DFT results

Compound; Symmetry; Case; experiment; Functional; Remark; Electron work function [eV]
NbSiC2; No. 160; (11-20)-oriented surface, 4.8 Å film; -; DFT (PBE); -; 4.2
Ga3AlN4; No. 12; (010)-oriented surface, 7.5 Å film; Al0.25Ga0.75N (alloy, P63mc): work function = 2.9 eV (film, (000-1) face, Si-doped n-type, N-polarity, 20 nm strained on GaN, cleaned surface, UPS); DFT-LDA; -; 4.9
Hf2Te3S3; -; Se_S (next to 2 Hf and 2 Te) in a sheet, 8.33% Se; -; r2SCAN meta-GGA; doubtful; 4.9
Al2MnCu; No. 123; (110)-oriented surface, 6.0 Å film; -; DFT (PBE); -; 4.6
Hf3Ge2; No. 127; (100)-oriented surface, 3.5 Å film; -; rev-vdW-DF2; -; 4.1
hcp cobalt; -; (0001)-oriented surface, 14.1 Å film; work function = 5.1 eV (hcp, (0001) face, 300 K, photoemission); DFT (PBE); -; 5.0
W3Mo2; No. 12; (100)-oriented surface, 6.4 Å film; -; DFT-LDA; -; 4.6
nickel phosphorus trisulfide; -; 2D slab; -; r2SCAN meta-GGA; doubtful; 5.2